First-principles data

Calculations on the (110) surface of Sc3Pd2Au4 (I4/mmm) with r2SCAN yield a surface formation energy of 1.21 J/m². In the lab, KNbO3 (orthorhombic perovskite, Amm2) shows a formation enthalpy of -1336 kJ/mol (powder, 298 K, oxide melt solution calorimetry with thermochemical cycle). With r2SCAN, we obtain for rhombohedral perovskite potassium niobium oxide a formation energy per atom of -2.79 eV atom⁻¹. Calculations on Tl4PbBi3 (I4/mcm) with r2SCAN yield a formation energy per atom of 0.02 eV atom⁻¹. Calculations on Cu3WSbTe3 (R3m) (temperature: 900, bands: hse06, carriers: electrons, doping: 19) with strained cells' stresses (r²SCAN) yield a longitudinal elastic modulus (AMSET input) of 68 GPa.